At the SevenNet-0 (machine-learned potential) level, In2AlGaSe6 in P1 (+2.25% uniaxial strain along [001]) shows an average volume per atom of 28.7 Å3/atom.

At the r2SCAN+D3(BJ) level, C8H8OSe2 in P-1 (0.5 GPa) (remark: doubtful) shows an effective mass of electrons of 4.49 m₀.

According to r²SCAN, Zn2Cd4MgTe7 in Imm2 (+2% [100] uniaxial strain, lateral dimensions fixed) has an effective mass of electrons of 0.11 m₀.

At the LMBJ level, HfAg2Cs2Se4 in C222 shows a calculated band gap of 2.71 eV.

According to WC, tin monoselenide in Pm-3m has a formation enthalpy of -0.23 eV atom⁻¹. Measurements on SnSe (Pnma) find a formation enthalpy of -89.96 kJ/mol.

At the OFR2 level, MoHf7 in I4/mmm (remark: doubtful: it includes the strain energy of another functional's geometry) shows a formation enthalpy of 0.13 eV atom⁻¹.

At the PET-OMat-S (machine-learned potential) level, ordered PbMgS0.5Se1.5 in P4mm shows an average volume per atom of 25.2 Å3/atom.

According to HSE06, Cr5NiTe8 in P2/m (-1.5% biaxial strain in the (001) plane) (remark: doubtful) has a magnetic moment of 1.01 μB/atom.